crystal & symmetry & case & observed & method & remark & result \\
\hline
Zn$_2$MgS$_2$Se (11$\bar{2}$0) surface & No. 156 & film 5.9 angstroms in thickness & - & PBE0@PBE & - & computed minimum direct energy gap 4.321 eV \\
Al$_4$CuIrRu$_2$ & No. 47 & neutral Ir vacancy defect, periodic cell with 32 atoms & - & PBE & - & average outward displacement of the defect's nearest neighbors -0.103 angstrom; largest displacement of a host atom 0.135 angstrom \\
ordered Cd$_{0.5}$Zn$_{0.5}$Se (11$\bar{2}$0) surface & No. 160 & film 8.3 angstroms in thickness & - & r²SCAN & - & electron affinity χ 3.97 eV \\
NiCo$_3$Ge$_2$ & No. 6 & - & - & MACE-MPA-0 (machine-learned potential) & - & mean atomic volume 11.6 A^3/atom \\
NaLiPt4 & F-43m & neutral Na vacancy, 24-atom cell & - & PBE & - & average outward displacement of the defect's nearest neighbors -0.107 angstrom; largest displacement of a host atom 0.400 angstrom \\
ordered GaP$_{0.2}$As$_{0.4}$Sb$_{0.4}$ (100) surface & No. 44 & film 8.3 angstroms in thickness & - & PET-MAD-S 1.6 (machine-learned potential) & - & surface energy per unit area 0.61 J m⁻² \\
Cd2Br3Cl & - & sheet & - & r²SCAN & - & electron affinity χ 3.68 eV \\
Si$_3$CGe$_2$ & No. 156 & neutral Ge antisite on the Si site (next to 3 C and 1 Ge), periodic cell with 24 atoms & - & LDA & - & average outward displacement of the defect's nearest neighbors 0.135 angstrom; largest displacement of a host atom 0.172 angstrom \\
chalcopyrite-type ZGP (110) surface & - & film 5.8 angstroms in thickness & bulk ZnGeP2 (chalcopyrite, I-42d): band gap = 2.2 eV (0 K, direct) & PBE+D3(BJ) & - & computed band-gap energy 0.33 eV \\
zinc metasilicate & No. 155 & neutral Zn antisite on the Si site, periodic cell with 40 atoms & - & PBEsol+D3 & doubtful: the moment doesn't fit the electron count, so bands are partly filled on this k-mesh & total spin magnetic moment of the cell 1.662 μB; largest single-site spin moment (m$_{max}$) 0.194 μB \\
Ta3CN2 & Amm2 & (010) surface, 18.5 Å film & - & PBEsol & - & near-Fermi-level density of states (DOS, window half-width ≈ 0.2 eV) 0.348 states/eV per atom \\
ordered Al$_{0.25}$Ga$_{0.75}$P & No. 215 & - & - & PBEsol & - & mean atomic volume 20.2 A^3/atom \\
Ni3Al4 & C2/m & (001) surface, 9.0 Å film & - & PBEsol & - & mean NN distance 2.377 angstrom; z$_{max}$ − z$_{min}$ of the slab's atomic positions 7.415 angstrom; shortest interatomic distance 2.340 angstrom \\
ordered Hg$_{0.6}$Zn$_{0.2}$Cd$_{0.2}$Se$_{0.2}$Te$_{0.8}$ & No. 8 & - & - & Stillinger-Weber (force field) & - & mean atomic volume 31.4 A^3/atom \\
Ge3Si3N8 & Pm & neutral N vacancy (site 2 of 8), 28-atom cell, from the pure elements & - & PBEsol & doubtful: it includes the strain energy of another functional's geometry & defect formation energy 3.92 eV \\
ordered Hf$_{0.75}$Zr$_{0.25}$GeSi & No. 21 & - & - & PBEsol & - & near-Fermi-level density of states (DOS, window half-width ≈ 0.4 eV) 0.319 states/eV per atom; mixing energy relative to ZrGeSi and HfGeSi in the F222 structure -0.439 meV per atom \\
rhombohedral barium titanium oxide & - & La dopant on a Ba site, La doping level: 14.3% & - & PBEsol & - & a-axis length 5.617 angstrom; lattice parameter c 6.881 angstrom; mean distance between the dopant and its 12 nearest neighbours 2.732 angstrom; relative change in volume per atom -2.497 % \\
demicheleite-(Cl) (bismuth sulfide chloride) & - & - & band gap = 1.89 eV (experimental value quoted from Springer Materials) & PBE0 & - & computed widest gap in the density of states around E$_F$ 3.166 eV; computed occupied-unoccupied gap 3.166 eV \\
ordered Ge$_{0.5}$Si$_{0.5}$O$_2$ & No. 20 & Ag dopant on a Si site, substitution level 1/4 & - & PBE & - & computed widest gap in the density of states around E$_F$ 1.796 eV; computed occupied-unoccupied gap 0.000 eV \\
Hf$_4$CN$_3$ (010) surface & No. 12 & film 8.0 angstroms in thickness & - & r²SCAN & - & surface energy per unit area 3.23 J m⁻² \\
ordered GaTe$_{0.5}$Se$_{0.125}$S$_{0.375}$ & No. 156 & - & - & PBEsol+D3(BJ) & doubtful: it includes the strain energy of another functional's geometry & mixing energy relative to Ga$_2$TeSe and Ga$_2$TeS in the P$\bar{6}$m2 structure 1.064 meV per atom \\
CuPt-ordered Al$_{0.5}$Ga$_{0.5}$As (11$\bar{2}$0) surface & No. 160 & film 6.1 angstroms in thickness & - & HSE06@PBE & - & computed band-gap energy 0.94 eV \\
InGaSTe & - & sheet & - & PBE & doubtful & electron affinity χ 3.85 eV \\
NiFe$_2$ & No. 164 & Co dopant on a Ni site, substitution level 1/9 & - & PBEsol & - & a-axis length 3.959 angstrom; lattice parameter c 2.417 angstrom; mean distance between the dopant and its 8 nearest neighbours 2.415 angstrom; relative change in volume per atom 0.106 % \\